First-principles data

HSE06 predicts that TaNb2Si6 in C222 has an E_f of -0.60 eV per atom. r²SCAN gives Sr3V2O8 in C2 (remark: doubtful: it includes the strain energy of another functional's geometry) an E_f of -3.15 eV per atom. r2SCAN-L gives Ta₅WRu₆ in Immm (remark: doubtful: it includes the strain energy of another functional's geometry) an E_f of -0.32 eV per atom. r²SCAN predicts that GdNiGa in P-62m (remark: doubtful: it includes the strain energy of another functional's geometry) has an E_f of -0.59 eV per atom. HSE06 predicts that MgZr₃Sc₃Sn in Pm has an E_f of -0.18 eV per atom. MS-PBEl gives Ta₃Nb₂Au in Cmmm (remark: doubtful: it includes the strain energy of another functional's geometry) an E_f of -0.09 eV per atom. HSE06 predicts that RbO3 in P21/c (remark: doubtful: it includes the strain energy of another functional's geometry) has an E_f of -0.36 eV per atom. HSE06 predicts that Sc₂CoAl₃ in P6₃/mmc (remark: doubtful: it includes the strain energy of another functional's geometry) has an E_f of -0.49 eV per atom. MS-B86bl predicts that ZrNiGa in P-62m (remark: doubtful: it includes the strain energy of another functional's geometry) has an E_f of -0.72 eV per atom. r2SCAN+SOC predicts that Sn4Cd2Te3S3 in Amm2 has an E_f of -0.33 eV per atom. r2SCAN+rVV10 predicts that KLaYMnO₅ in Imm2 has an E_f of -3.00 eV per atom. PET-OMat-S (machine-learned potential) predicts that Sr₆Rh₂Ag in P-31m has an E_f of -0.17 eV per atom. PET-MAD-S 1.6 (machine-learned potential) gives ordered TiSbTe₀.₂₅Se₀.₇₅ in C2 an E_f of -0.71 eV per atom. SevenNet-l3i5 (machine-learned potential) gives Pt₂Cu in Cmcm an E_f of -0.07 eV per atom. rev-vdW-DF2 gives demicheleite-(Cl) (bismuth sulfochloride) in Pnma an E_f of -0.80 eV per atom. In experiments on BiSCl (Pnma), the formation enthalpy is -208 kJ/mol, or -0.717 eV per atom (give or take 0.023, at 298 K, from decomposition pressures). SevenNet-0 (machine-learned potential) predicts that Nb₂VNi in Ama2 has an E_f of -0.04 eV per atom.